Computed values

MS2 run on Mg4Rh2PtAu (R-3m) finished: density of states within about 0.2 eV of the Fermi energy = 0.149 states/eV per atom
PBEsol run on UAgAl (P63/mmc, No. 194) finished: K0 = 107 GPa
r2SCAN run on K2WCl4I2 (I4/mmm, No. 139) finished: heat of formation = -1.30 eV per atom
PBEsol run on CuNbO3 (P21/c, No. 14), (001) biaxial strain, ε = +2% finished: calculated minimum direct energy gap = 1.020 eV [measured: unstrained CuNbO3 (C2/m): smallest direct gap = 2.09 eV (powder, diffuse reflectance)]
MACE-MPA-0 (machine-learned potential) run on CsCuCoS2 (I-4m2, No. 119), ε_[001] = +3%, uniaxial finished: V/N = 21.9 Å³/atom
r2SCAN run on Mn3NbZn8 (P3m1, No. 156) finished: V/N = 14.6 Å³/atom
PBEsol run on UNi2Al3 (P6/mmm, No. 191) (remark: not the ground state) finished: density of states within about 0.2 eV of the Fermi energy = 1.187 states/eV per atom, DOS spin polarization near EF = 57.55 %, highest spin magnetic moment among all atomic sites = 1.557 Bohr magnetons
LDA run on Co4Ni3Ga (I4/mmm) (remark: doubtful: it includes the strain energy of another functional's geometry) finished: heat of formation = -0.07 eV per atom
MACE-MPA-0 (machine-learned potential) run on CaNiN (P4/mmm, No. 123) finished: K0 = 94 GPa
r2SCAN+rVV10 run on TiPtSe2Te2 (Cm) finished: density = 7.435 g cm⁻³, mean nearest-neighbor separation = 2.546 Å, lattice parameter a = 13.84 Å, unit cell dimension b = 3.748 Å, c-axis length = 6.311 Å, conventional unit-cell parameter β = 116.5 degrees
rev-vdW-DF2 run on SO2 (Fm-3m) finished: energy relative to the Aea2 phase = 1433 meV atom⁻¹
PBEsol run on chi-WCo3, non-spin-polarized finished: density of states within about 0.2 eV of the Fermi energy = 1.010 states/eV per atom, ΔE vs. the FM-initialized calculation = 3.39 meV per Co atom
PBEsol run on FeCo5Ga2 (I4/mmm, No. 139) finished: lattice parameter a = 3.986 Å, c-axis length = 11.37 Å, density = 9.008 g cm⁻³, mean nearest-neighbor separation = 2.434 Å, minimum first-shell distance around Co = 2.420 Å, longest Co–X distance (X = first-shell neighbor) = 2.939 Å
PBEsol+DMFT run on CrMnAs2 (Pmn21, No. 31), +1% (100) biaxial strain, out-of-plane dimension fixed finished: largest local d moment surviving at long times in the paramagnet = 1.888 Bohr magnetons, largest instantaneous d-shell moment m_inst = 2.580 Bohr magnetons
AM05 run on CaLu2O4 (Fd-3m, No. 227) finished: V/N = 14.9 Å³/atom [measured: CaLu2O4 (Pnma): volume = 13.29 Å³/atom (diffraction)]
r2SCAN run on Ba2UNiO6 (Fm-3m) finished: Debye temperature from elastic wave velocities = 377.1 K
PET-OMat-S (machine-learned potential) run on NiAgSn8 (C222, No. 21) finished: heat of formation = -0.05 eV per atom
r2SCAN run on Ba2UMnO6 (Fm-3m) finished: V/N = 15.1 Å³/atom
HSE06 run on Y3ZrAs4 (Cmmm) finished: heat of formation = -1.68 eV per atom
r2SCAN run on ordered Cd0.5Mg0.5Se0.25Te0.75 (P3m1, No. 156) finished: stiffness matrix element C33 = 68.60 GPa, stiffness matrix element C44 = 11.87 GPa, ν_VRH = 0.346, speed of sound (longitudinal, polycrystalline) = 3.571 km/s, shear sound speed (polycrystalline) = 1.734 km/s, Debye temperature from elastic wave velocities = 181.6 K
r2SCAN run on Zr3Si5C8 (P3m1, No. 156) finished: heat of formation = -0.14 eV per atom
r2SCAN run on CuRhSnSe4 (Imma, No. 74) finished: V/N = 21.8 Å³/atom
LDA run on Ge5Se2I6 (C2/m, No. 12) (remark: doubtful: it includes the strain energy of another functional's geometry) finished: heat of formation = -0.55 eV per atom
r2SCAN+rVV10 run on C5H5NO3S (P21/c, No. 14) finished: electron effective mass m* = 2.11 m₀
r2SCAN run on Ag2HgGeS2Te2 (Aem2, No. 39) finished: heat of formation = -0.18 eV per atom
r2SCAN+D3(BJ) run on N2O (Pnma), +3.38% shear strain between [001] and [100] (remark: doubtful) finished: orientationally averaged effective hole mass (harmonic average) = 3.297 m₀
HSE06 run on Pb2HgO2Cl2 (C2/m, No. 12), (010) biaxial strain, ε = +1.2% finished: onset energy of strong light absorption (abs. coeff. 10/μm) = 4.073 eV, reflectance at 589 nm = 15.02 %, real refractive index (589 nm) = 2.265, Im(ñ) at 589 nm = 0.000, real refractive index (193 nm) = 2.233, Im(ñ) at 193 nm = 1.296
r2SCAN run on USb2 (P4/nmm, No. 129) finished: net magnetization = 0.00 μ_B/atom
mBEEF run on BaFeSO6 (P312, No. 149) (remark: doubtful) finished: orientationally averaged effective hole mass (harmonic average) = 2.666 m₀
r2SCAN run on LaAuZnAs2 (P3m1, No. 156) finished: heat of formation = -0.82 eV per atom
B3LYP run on ordered CsCaAs0.25P0.25Sb0.5 (C2, No. 5) (remark: doubtful: it includes the strain energy of another functional's geometry) finished: total-energy difference E − E(ordered I4mm) = -10.83 meV atom⁻¹
MACE-MPA-0 (machine-learned potential) run on ordered In0.5Al0.5Sb0.25As0.75 (P3m1, No. 156) (remark: without LO-TO splitting) finished: maximum zone-center phonon frequency (no LO-TO splitting) = 335 1/cm